PET-OMAD-S (machine-learned potential) run on ordered InGa0.5Al0.5S3 [P-6m2, No. 187] (remark: without LO-TO splitting) finished: top zone-centre optical mode = 444 cm^-1
rev-vdW-DF2 run on TaMoSeTe3, nanosheet (remark: doubtful) finished: work function = 5.0 eV
PBEsol run on lithium chromium fluoride Li2CrF6 [P42/mnm, No. 136] finished: formation energy = -2.7 eV per atom
PET-OMAD-S (machine-learned potential) run on lithium copper indium telluride LiCuIn2Te4 [I-4, No. 82] finished: formation energy = -0.4 eV per atom
rSCAN run on ZrGeO4 [P-4m2] finished: calculated band gap = 1.3 eV
PBEsol run on Sc2TiN2O2 [P-6m2] finished: calculated lowest direct band-gap energy E_dir = 1.373 eV
WC run on Mn6ZnAlC2 [P4/mmm] finished: net magnetic moment μ = 0.9 Bohr magnetons per atom
Tersoff (force field) run on hexagonal-diamond Ge, +2.4% strain along [11-20], no Poisson relaxation finished: strain energy = 6.317 meV per atom, σ_uniaxial (tensile > 0) = 3.628 GPa
PBEsol run on Ti2HfCN2 [Immm, No. 71], (100)-plane biaxial strain: -0.8% finished: first-shell N bond distance (max.) = 2.188 Å, out-of-plane strain ε⊥ for the (100) orientation = 0.457 %
MACE-MPA-0+D3(BJ) (machine-learned potential) run on La3ReO8 [Cmcm], +0.5% uniaxial strain along [100] finished: strain energy = 0.106 meV per atom, σ_uniaxial (tensile > 0) = 0.482 GPa
PBE+U run on sodium copper iron oxide NaCuFeO2 [Pnma, No. 62] finished: maximum local spin moment = 3.720 μB
PET-MAD-S 1.6 (machine-learned potential) run on hafnium niobium nitride HfNbN2 [Cm, No. 8], (001)-plane biaxial strain: +1% finished: volume per atom = 11 Å3/atom
SCAN run on tungsten chromium selenide WCrSe6 [P4/mmm, No. 123] (remark: doubtful) finished: net magnetic moment μ = 0.3 Bohr magnetons per atom
PBEsol+U run on MgH2O2, nanosheet finished: IP = 4.4 eV
SevenNet-l3i5 (machine-learned potential) run on Ru-Cu-Al compound RuCuAl4 [Cmmm, No. 65] (remark: without LO-TO splitting) finished: top zone-centre optical mode = 415 cm^-1
r2SCAN+rVV10 run on WVAs2Cl2 [P-6m2, No. 187], at 4 GPa finished: D(E) averaged from about 0.2 eV below to about 0.2 eV above EF = 0.550 states/eV per atom
LDA run on WAs2O7 [P21/c], +2.4% biaxial strain in the (010) plane finished: first-shell As bond distance (max.) = 2.367 Å, out-of-plane strain ε⊥ for the (010) orientation = -2.649 %
MS2 run on Li-Ni-Al compound LiNiAl2 [Fm-3m, No. 225], at 8 GPa finished: volume per atom = 12 Å3/atom
SevenNet-0 (machine-learned potential) run on titanium niobium oxide TiNbO4 [Imm2, No. 44] finished: B0 = 92 GPa
r²SCAN run on Au2ZnSiS4 [I-42m, No. 121], at 6 GPa finished: relative volume variation = -6.328 %
PBE run on alpha-Ti, +0.75% strain applied along the [0001] axis (remark: without LO-TO splitting) finished: top zone-centre optical mode = 174 cm^-1
PBEsol+D3 run on 4H-SiC [P63mc], -3% biaxial strain in the (0001) plane finished: volume per atom = 10 Å3/atom [experiment: unstrained SiC (R3m): volume = 10.33 Å³/atom (diffraction)]
PW91 run on InAl2Sb2As [P3m1, No. 156] finished: formation energy = -0.2 eV per atom
r²SCAN run on potassium lanthanum vanadium oxide K2LaV2O7 [P21/m, No. 11] finished: net magnetic moment μ = 0.1 Bohr magnetons per atom
SevenNet-l3i5+D3(BJ) (machine-learned potential) run on ordered Y3Sc0.5In0.5N4 [C2/m, No. 12] finished: lowest zone-center optical phonon frequency (negative if imaginary) = 97.78 cm^-1
MS2 run on Pt3PdGe2Si2 [Pm], -0.8% uniaxial strain along [001] finished: D(E) averaged from about 0.2 eV below to about 0.2 eV above EF = 0.242 states/eV per atom
GW (G0W0@PBE) run on TaO2Br [P4/mmm, No. 123] finished: calculated band gap = 2.2 eV
PBE run on AgCuBr2 [P3m1], +1% biaxial strain in the (0001) plane finished: calculated lowest direct band-gap energy E_dir = 0.403 eV
PBE run on Na2CoRuO4 [C2/m] finished: unit-cell parameter a = 10.95 Å, unit cell dimension b = 3.027 Å, c = 5.298 Å, ρ = 5.173 g/cc, mean nearest-neighbor separation = 2.132 Å, β angle of the conventional unit cell = 99.34 degrees
PET-OMAD-S (machine-learned potential) run on niobium tungsten titanium oxide NbWTi2O8 [P2/m, No. 10], (010)-plane biaxial strain: +2% finished: volume per atom = 11 Å3/atom
PBE run on AuBiSSe [R3m, No. 160] finished: calculated band gap = 0.0 eV
PBE+D3(BJ) run on ordered Hf0.5Zr0.25Ti0.25S2 [P2/m, No. 10], +4.5% strain applied along the [010] axis finished: volume per atom = 21 Å3/atom